Computed values

With r²SCAN, we obtain for CoGeNi3Si3 [R3, no. 146] (+1.5% equibiaxial strain in (0001)) a theoretical VBM–CBM gap of 0.0 eV.

Calculations on LiHg2GaTe4 [I-4] with HSE06 yield a mean atomic volume of 32 A^3/atom.

With r²SCAN, we obtain for Zr2FeCoNi2GaAl [Pmm2] a mean atomic volume of 14 A^3/atom.

Experimentally, IrW (Pmma) has a = 4.452, b = 2.76, c = 4.811 Å (diffraction, on the paper's own axes). With r²SCAN, we obtain for B19 IrW an a-axis length of 4.452 Å, a unit-cell parameter b of 2.769 Å, a lattice constant c of 4.826 Å, a density ρ of 20.99 g/cm³, an average nearest-neighbour interatomic distance of 2.720 Å and a minimum first-shell distance around W of 2.720 Å.

Calculations on Co4HfSc3 [Pmmm, no. 47] (spin polarisation off) with PBEsol yield an a-axis length of 3.072 Å, a unit-cell parameter b of 4.364 Å, a lattice constant c of 8.738 Å, a density ρ of 7.782 g/cm³ and an average nearest-neighbour interatomic distance of 2.642 Å.

With WC, we obtain for MgLu3Rh3Zn2 [Amm2] (on the lattice of MgY3Rh3Zn2) a mean density of states in a window of roughly ±0.2 eV centred on EF of 0.507 states/eV per atom.

Calculations on Ca5S4Se [C2/m] (+2.25% shear strain between [001] and [010]) with HSE06 yield an average nearest-neighbour interatomic distance of 2.833 Å, a minimum first-shell distance around Se of 2.900 Å and a largest Se–ligand distance in the first coordination shell of 2.951 Å.

With PET-OMAD-S (machine-learned potential), we obtain for AlC2PbSc4 [P-6m2, no. 187] a mean atomic volume of 18 A^3/atom.

With HSE06, we obtain for As3B5PSb [R3m, no. 160] a mean atomic volume of 14 A^3/atom.

With PBEsol, we obtain for BiCl6MnRb [P312, no. 149] (in the unit cell of CsMnBiCl6) an average nearest-neighbour interatomic distance of 2.643 Å and a mean bond length between the Rb site and its 6 nearest neighbours of 3.420 Å.

Calculations on CrPd6Au2 [C2/m] with HSE06 (remark: not the ground state) yield a mean atomic volume of 16 A^3/atom.

Calculations on GaMnRh2 [P4/mmm, no. 123] with SCAN yield a mean density of states in a window of roughly ±0.2 eV centred on EF of 0.490 states/eV per atom, a spin polarization around the Fermi energy of 50.98 % and a largest atomic spin magnetic moment of 3.705 Bohr magnetons.

In experiments on unstrained BiO3Sr (P21/c), the volume is 15.38 Å³/atom (diffraction). With r²SCAN, we obtain for BiO3Sr [P21/c, no. 14] (+1.5% equibiaxial strain in (010)) a mean atomic volume of 16 A^3/atom.

Measurements on unstrained TiO2 (Pnma) find a volume of 11.43 Å³/atom (diffraction). With PBEsol, we obtain for ramsdellite TiO2 [Pnma] (-1.5% uniaxial strain along [010]) a mean atomic volume of 11 A^3/atom.

Calculations on BrCsF2 [R-3m, no. 166] with PBEsol yield a lowest ω_opt(Γ) (< 0 if imaginary) of 49.53 cm⁻¹, a ⟨ε∞⟩ of 2.204, a long-wavelength refractive index n∞ averaged over polarisation directions of 1.484 and an optical anisotropy Δn (ne − no) of 0.180.

Calculations on Nb4ZrC4 [I4/m] with PBEsol+DMFT yield a largest screened d-shell local moment in the paramagnetic phase of 0.064 Bohr magnetons, a maximum instantaneous local moment of a d shell of 1.662 Bohr magnetons and a quasiparticle mass enhancement of 1.046.

Calculations on C8H6F3NO [P-1, no. 2] (pressurized to 4.5 GPa) with r2SCAN+D3(BJ) yield an a-axis length of 4.737 Å, a unit-cell parameter b of 6.699 Å, a lattice constant c of 10.30 Å, a density ρ of 2.067 g/cm³, an average nearest-neighbour interatomic distance of 1.175 Å and a minimum first-shell distance around F of 1.341 Å.

Measurements on AlB2Mn2 (Cmmm) find a volume of 9.35 Å³/atom (diffraction). Calculations on AlB2Mn2 MAB phase [Cmmm, no. 65] (parallel spin alignment) with PBEsol yield a mean atomic volume of 9 A^3/atom.

Calculations on Na2PdSe2 [Cmc21] with PBEsol yield a bulk modulus B0 of 35 GPa.

Calculations on AlGaS4Zn [I-4, no. 82] (pressurized to 1 GPa) with LDA yield a theoretical direct band gap of 2.817 eV.

Calculations on IrCo11 [P-62m] with r²SCAN yield an a-axis length of 4.346 Å, a lattice constant c of 8.087 Å, a density ρ of 10.55 g/cm³ and an average nearest-neighbour interatomic distance of 2.466 Å.

Calculations on C24H12 [P21/c] (at 1 GPa) with r2SCAN+D3(BJ) yield a lowest ω_opt(Γ) (< 0 if imaginary) of 44.97 cm⁻¹.

Calculations on HgLi2SSiTe3 [Cm, no. 8] with PBEsol yield a formation energy per atom of -0.5 eV/atom.

Calculations on ordered Hf1.5Zr0.5P2O [Amm2, no. 38] with rSCAN yield a mean density of states in a window of roughly ±0.2 eV centred on EF of 0.136 states/eV per atom.